* Br3ClF4Rb2Sc2 (I4mm): hybrid DFT (HSE06) calculated band-gap energy 5.16 eV
* hexagonal iron germanide, +3% (10-10) biaxial strain: DFT (PBEsol) calculated band-gap energy 0.00 eV [lab value: unstrained FeGe (hexagonal kagome (CoSn type), P6/mmm): band gap = 0 eV (metallic, no gap)]
* ordered W0.375Mo0.625 (Fmmm): DFT (PBEsol) calculated band-gap energy 0.00 eV
* Ce3Hg4Sr (Im-3m): hybrid DFT (HSE06) calculated band-gap energy 0.00 eV
* AsGe4Sb3Sr2 (Cm): N12-SX calculated band-gap energy 0.25 eV
* stannous chloride (C2/m): hybrid DFT (HSE06) calculated band-gap energy 2.78 eV [lab value: SnCl2 (Pnma): band gap = 3.9 eV (300 K, diffuse reflectance)]
* ordered AlAs0.6P0.4 (R3m): hybrid DFT (HSE06) calculated band-gap energy 2.04 eV
* LaZn4Pd (F-43m): hybrid DFT (HSE06) calculated band-gap energy 0.00 eV
* K2PtS2 (Immm), +3% biaxial (010) strain at constant perpendicular cell length: mBJ calculated band-gap energy 1.89 eV
* ordered Ga0.75Al0.25N (Amm2), +3% [001] uniaxial strain, lateral dimensions fixed: DD-PBE0 calculated band-gap energy 3.33 eV [lab value: Ga0.75Al0.25N (alloy, amorphous): optical gap = 4.1 eV (film, from transmission cutoff near 300 nm, UV-visible transmission)]
* CdGa2HfO6 (P-3m1): HSE06+D3(BJ) calculated band-gap energy 2.73 eV
* calcium orthostannate (Pbam): PBEsol+D3(BJ) calculated band-gap energy 2.94 eV [lab value: band gap = 5.05 eV]
* copper nitride (Pm-3m), +1.5% (001) biaxial strain: HISS calculated band-gap energy 1.34 eV [lab value: unstrained Cu3N (Pm-3m): band gap = 1.75 eV]
* sodium metaborate (C2/c): r²SCAN+rVV10 calculated band-gap energy 5.57 eV
* AlGaS2Se (Cm), -1.2% strain applied along the [010] axis: hybrid DFT (HSE06) calculated band-gap energy 3.01 eV
* NbPt3Ru6Ta2 (C2/m), under an applied pressure of 4 GPa: hybrid DFT (HSE06) calculated band-gap energy 0.00 eV